Simulation summary

Crystal; Space group; Case; measured; Functional; Remark; Calculated band-gap energy [eV]
zinc-blende BeSe; #216; -; band gap 4.3 eV (adamantine, 300 K); DD-RSH-CAM; -; 3.93
Mg6RhAg; #139; -; -; HISS+SOC; -; 0.00
BaSrBeAs2; #36; -; -; PBEsol+D3(BJ); -; 0.00
Ga3PAs2; I-4m2; +2.4% biaxial strain in the (001) plane, other dimensions held; -; HSE06 hybrid DFT; -; 1.32
Ta4NbMoC3; #156; -; -; r2SCAN meta-GGA; -; 0.00
Li3InAl2S6; #82; in the Li3InAl2Se6 lattice; -; DD-r2SCANH; -; 4.75
Ti5Mo; #2; -; -; DFT (PBEsol); -; 0.00
ZnIn2SiN4; I-42m; -; -; HSE06 hybrid DFT; -; 2.15
zincblende MgTe; -; uniaxial strain ∥ [110]: -2%; unstrained MgTe (F-43m): band gap 3.6 eV; DSH; -; 3.65
4H-SiC; #186; ε_biax = -3.6% in the (0001) plane, all other strains zero; unstrained SiC (4H, P63mc): band gap 3.1 eV (298 K); rSCAN; -; 2.34
SrPdAs; #194; -; -; optB88-vdW; -; 0.00
SrMgZnGa2; #119; pressurized to 1 GPa; -; r2SCAN+D3(BJ); -; 0.00
Ag2Pd2Al3; Imm2; -; -; HISS; doubtful: it relaxed to a cell whose proportions differ from the given one's by over 8%; 0.00
VP2; #12; in the WP2 lattice; -; HISS; -; 0.00
Au5Al; P4/mmm; -; -; HSE06 hybrid DFT; doubtful: it relaxed to a cell whose proportions differ from the given one's by over 8%; 0.00
AgGaSe2; #115; uniaxial strain ∥ [110]: +2.4%; unstrained AgGaSe2 (I-42d): band gap 1.83 eV; evGW0@r2SCAN; -; 0.82
GeSi7; #215; ε = +2.4% along [111], all other strain components zero; -; HSE06 hybrid DFT; -; 0.94
NbMo4Pt2Al; #115; in the NbMo4Pt2Cu lattice; -; HISS; -; 0.00
NaCuMgSnSe4; #82; -; -; HSE06 hybrid DFT; -; 1.57
SrS2O6; #146; -; -; r2SCAN+D3(BJ); -; 6.07
Pt6SnPb5; #155; ε_biax = -2.25% in the (0001) plane, all other strains zero; -; rev-vdW-DF2; -; 0.00
SiO2; #82; -; SiO2 (amorphous, fused silica): band gap 9.0 eV (298 K); DFT (PBEsol); -; 5.76
Ruddlesden–Popper Ba3Hf2S7; #139; -; -; r2SCAN meta-GGA; -; 1.06
Hg2AsI2; #2; pressurized to 6 GPa; -; M05; -; 2.19
VAl3; #221; pressurized to 12 GPa; VAl3 (I4/mmm) at ambient pressure: band gap 0 eV (metallic, no gap); HISS; -; 0.00
NiSn; #194; ε = +1.5% along [0001], all other strain components zero; -; LDA (VWN); -; 0.00
Rb2Ca2SbBi; #99; uniaxial strain ∥ [100]: +1.5%; -; HISS+SOC; -; 1.56
TiPTe; #71; -; -; HISS+SOC; -; 0.00
In2N; #166; -; -; LDA (VWN); -; 0.00
Ta4Mo; #2; -; -; HSE06 hybrid DFT; -; 0.00
Hf2Zr8CuAu; I4/mmm; -; -; HSE06 hybrid DFT; -; 0.00
VWSe2Te2; #187; -; -; DFT (PBEsol); -; 0.00